DFT results

half-Heusler HfPtGe [F4̄3m, #216]; DFT-LDA; linear birefringence (e-ray index minus o-ray index) 0.000
Cu [Fm-3m]; r2SCAN meta-GGA; mean atomic volume 11.4 Å^3/atom [observed: volume = 11.79 Å³/atom (293 K, diffraction)]
chalcopyrite copper gallium diselenide, -1% uniaxial strain along [001]; HSE06 hybrid DFT; computed band gap 1.36 eV [observed: unstrained CuGaSe2 (chalcopyrite, I-42d): band gap = 1.67 eV (direct)]
Sr2ZrTiO6 [Fm-3m], +2% biaxial strain in the (111) plane; r2SCAN meta-GGA; mean atomic volume 13.4 Å^3/atom
trigonal AlB₂Sb₃ [P3m1, #156]; rVV10; mean atomic volume 20.7 Å^3/atom
bcc tantalum, +2.4% uniaxial strain along [110]; EAM (force field); mean atomic volume 18.1 Å^3/atom [observed: unstrained Ta (Im-3m): volume = 18.01 Å³/atom (diffraction)]
tetragonal TaBi₂SbO₁₀ [P4mm, #99], at 1.5 GPa; GGA-PBEsol; mean atomic volume 20.3 Å^3/atom
tetragonal niobium arsenide (NbAs) [I4₁md, #109], +3.6% uniaxial strain along [001], other dimensions held; SevenNet-l3i5 (machine-learned potential); E(ε) − E(0) 13.51 meV atom⁻¹; uniaxial normal stress (compression negative) 6.457 GPa